Calculated properties

Crystal & Space group & System & Functional & Remark & Result & experimental value \\
\hline
WSeTe & - & isolated sheet, -1.2% biaxial strain in its plane & PBEsol & - & energy relative to the unstrained cell 4.052 meV/atom; mean in-plane stress, positive in tension -1.589 N/m & - \\
Sn$_{4}$SiC$_{3}$ & Pmm2 & at 0.5 GPa & r2SCAN+rVV10 & - & density of states within about 0.2 eV of the Fermi level 0.339 states/eV per atom & - \\
WSSe & - & isolated sheet, +0.8% biaxial strain in its plane & CHGNet 0.3.0 (machine-learned potential) & without LO-TO splitting & top optical phonon 367 cm⁻¹ & - \\
Cu3Se2Te & P3m1 & +1% biaxial strain in the (0001) plane & PBEsol & - & volume 20.6 Å³ per atom & - \\
Si clathrate VIII & - & +3.6% uniaxial strain along [001], other dimensions held & PBE & without LO-TO splitting & top optical phonon 486 cm⁻¹ & unstrained Si (diamond, Fd-3m): highest zone-centre phonon 520.2 cm⁻¹ (single crystal, 298 K, Raman scattering) \\
CdCl$_{2}$ & R-3m & - & HSEsol & - & theoretical band gap 4.68 eV & band gap 6.4 eV (single crystal, near-normal-incidence reflectance) \\
tetragonal WSi$_{2}$ & I4/mmm & -2.4% biaxial strain in the (001) plane & PBE & - & lowest optical phonon at the zone centre (negative if imaginary) 280.6 cm⁻¹ & - \\
ordered In$_{0.5}$Ga$_{0.5}$N & P-4m2 & +0.5% biaxial strain in the (001) plane & LDA & without LO-TO splitting & top optical phonon 621 cm⁻¹ & - \\
ordered Ba$_{0.5}$Sr$_{0.5}$Hf$_{0.5}$Ti$_{0.5}$O$_{3}$ & F-43m & - & HSEsol & - & theoretical band gap 3.95 eV & - \\
SnSi$_{6}$C$_{7}$ & R3m & - & PET-OMat-S (machine-learned potential) & - & bulk modulus 186 GPa & - \\
Y$_{2}$AlVO$_{7}$ & Cm & - & PET-OMat-S+D3(BJ) (machine-learned potential) & - & bulk modulus 117 GPa & - \\
SnPtSe$_{4}$ & P2/c & -2.4% uniaxial strain along [010] & HSE06 & - & theoretical band gap 0.69 eV & - \\